* ZrSiS [P4/nmm, tetragonal], +0.8% biaxial strain in the (110) plane: PBEsol (remark: without LO-TO splitting) highest-frequency Γ mode without LO–TO splitting 376 1/cm [observed: unstrained ZrSiS (tetragonal PbFCl-type, P4/nmm): highest zone-centre phonon 347 cm⁻¹ (single crystal, 300 K, Raman spectroscopy)]
* α-quartz BeF2, +1.5% biaxial strain in the (0001) plane, other dimensions held: MACE-MPA-0+D3(BJ) (machine-learned potential) (remark: without LO-TO splitting) highest-frequency Γ mode without LO–TO splitting 817 1/cm